Calculated properties

Compound; Space group; System; Theory; Remark; Result; experimental value
CN; No. 58; -; r²SCAN; -; K_0 360 GPa; bulk modulus = 365 GPa (single crystal, single-crystal XRD on decompression)
ordered Si0.75Ge0.25C; No. 156; -; r²SCAN; -; "calculated density 3.968 g cm⁻³; average nearest-neighbor distance ⟨d_NN⟩ 1.896 Å"; -
RbHgCO3F; No. 187; -; r²SCAN+D3(BJ); doubtful: it includes the strain energy of another functional's geometry; E_form -1.60 eV atom⁻¹; -
Co4Pt5Cd; No. 123; -; GGA-PBEsol; -; atomic volume 13.6 Å^3/atom; -
Sr3ZnO4; No. 38; -; LDA; doubtful; hole eff. mass (directional harmonic avg.) 3.643 mₑ; -
Ba2C2Br; No. 15; -; r²SCAN; -; atomic volume 28.1 Å^3/atom; -
Ca2LiGa3Al4; P-4m2; -; r²SCAN; -; "calculated density 3.372 g cm⁻³; average nearest-neighbor distance ⟨d_NN⟩ 2.695 Å; unit-cell edge length a 4.217 Å; cell length c 11.19 Å; average of the 4 shortest interatomic distances from the Li site 2.594 Å"; -
W5SiN6; No. 156; -; HSE06; -; DOS within ~0.4 eV of E_F 0.408 states/eV per atom; -
Ca4RhGa3; No. 25; -; PET-MAD-S 1.6 (machine-learned potential); -; "Hill shear modulus 24.15 GPa; aggregate Young's modulus Y (VRH) 60.06 GPa; ν_H 0.243; polycrystalline P-wave velocity 4.304 km/s; isotropic aggregate V_S 2.507 km/s; Debye temperature from elastic constants 281.2 K"; -
UCoP2; No. 139; -; PET-OMat-S (machine-learned potential); -; "single-crystal elastic constant C44 104.6 GPa; ν_H 0.264; polycrystalline P-wave velocity 4.766 km/s; isotropic aggregate V_S 2.701 km/s; Debye temperature from elastic constants 358.7 K"; -
GaAl3BAs5; R3m; R3m order with 7% unlike pairs; HSE06; -; calculated bandgap energy 0.93 eV; -
Ca6SnSiO2; No. 123; (110) plane strained biaxially by +1.2%; r²SCANh; -; calculated E_g^dir 0.480 eV; -
TiAlMo5; No. 42; 1.5 GPa; HSE06; -; atomic volume 15.3 Å^3/atom; -
Au3CuIn2; No. 156; lattice fixed to that of Au3AgIn2; GGA-PBEsol; -; "average nearest-neighbor distance ⟨d_NN⟩ 2.785 Å; average of the 6 shortest interatomic distances from the Cu site 2.698 Å"; -
NaCuMnSe2; No. 8; (001) plane strained biaxially by +0.8%; GGA-PBEsol; -; magnetic moment per atom 0.00 μB per atom; -
Ga4BAs3Sb2; Cm; -; MACE-MPA-0 (machine-learned potential); -; lowest ω_opt(Γ) (< 0 if imaginary) 58.32 1/cm; -